Computed values

When wolframite-type nickel molybdate (space group P2/c, no. 13) (ε_biax = -3% in the (001) plane, all other strains zero) is calculated with GGA-PBEsol (remark: not the ground state; without LO-TO splitting), the highest zone-center phonon is 802 cm-1. In experiments on unstrained NiMoO4 (P2/c), the highest zone-centre phonon is 852 cm⁻¹ (polycrystal, 295 K, Raman spectroscopy).

When La₂Ni₂PSi (space group P6̄m2, no. 187) is calculated with HSE, the calculated band gap is 0.00 eV.

When Ba₄PdPt (space group C2/m, no. 12) is calculated with PET-OMat-S (machine-learned potential), the lowest optical phonon at the zone centre (negative if imaginary) is 37.70 cm⁻¹.

When SnO₂ (tin dioxide) (space group Fddd, no. 70) is calculated with r²SCAN, the mean lattice thermal conductivity at 300 K is 24.67 W/(m K) and the mean lattice thermal conductivity at 300 K with a single isotope of each element is 25.38 W/(m K). Measurements on SnO2 (P42/mnm) find a thermal conductivity of 30.3 W/(m K) (ceramic, 311 K, 98% SnO2, bulk density 6.62 g/cm3).

We ran r²SCAN on LaMg₂Zn₂ (space group I4/mmm, no. 139) (-1% (110) biaxial strain) and found that its volume is 22.7 Å³/atom.

When Cu₃S₂Te₂V (space group Cmm2, no. 35) is calculated with LDA+U (remark: doubtful), the electron effective mass is 1.59 m_e.

When AgInSSe (space group I2₁2₁2₁, no. 24) is calculated with HSE, the volume is 26.4 Å³/atom.

We ran r²SCAN on HgBeZn2S4 (space group R3m) and found that its lowest optical phonon at the zone centre (negative if imaginary) is 28.27 cm⁻¹.